- Ti3NiN (space group Cmcm, no. 63): optB88-vdW (remark: doubtful: it includes the strain energy of another functional's geometry) E_form -1.07 eV/atom
- InGaTe2 (space group P4/mmm, no. 123), at a pressure of 3 GPa: r²SCAN volumetric strain -5.446 %
- CaPd2PSi (space group I4mm, no. 107): r²SCAN E_form -0.91 eV/atom
- Ni6Ge2Si (space group P-62m, no. 189), under biaxial strain of +2% in the (0001) plane: PET-OMat-S (machine-learned potential) cell volume per atom 11.7 Å³ per atom
- InAlPb2 (space group P4/mmm, no. 123): DFT-LDA D(E) averaged from about 0.2 eV below to about 0.2 eV above EF 0.428 states/eV per atom, ⟨vF⟩ 10.76 10⁵ m/s
- NiNb2O6 (space group C2/m, no. 12): HSE (remark: doubtful) directional harmonic mean hole mass ⟨1/mh*⟩⁻¹ 1.497 m₀
- MoRu3 (space group P63/mmc, no. 194): r²SCAN e-ph resistivity at 300 K (I ∥ ab) 29.80 μΩ·cm, phonon-limited resistivity along the c axis at 300 K 15.27 μΩ·cm, electron-phonon coupling constant λ 0.783, average distance an electron travels between collisions at 300 K 3.701 nm
- RbMgCl3 (space group Pm-3m, no. 221), under biaxial strain of -0.5% in the (110) plane: r2SCAN+D4 cell volume per atom 24.6 Å³ per atom; vs observed: unstrained RbMgCl3 (P63/mmc): volume 25.54 Å³/atom (diffraction)
- ScRhTe (space group F-43m), +2.25% biaxial strain in the (001) plane: PET-MAD-S 1.6+D3(BJ) (machine-learned potential) (remark: without LO-TO splitting) highest optical phonon frequency at Γ 234 cm-1
- AgSr2LaSe4 (space group P2/m): GGA-PBEsol (remark: without LO-TO splitting) highest optical phonon frequency at Γ 176 cm-1
- BaSi2 (space group P6/mmm, no. 191): DFT-LDA (remark: without LO-TO splitting) highest optical phonon frequency at Γ 444 cm-1; vs observed: BaSi2 (orthorhombic, Pnma): highest zone-centre phonon 486 cm⁻¹ (film, Raman microscopy)
- Cu2ZrS3 (space group C2/m, no. 12): PET-OMAD-S (machine-learned potential) E_form -0.93 eV/atom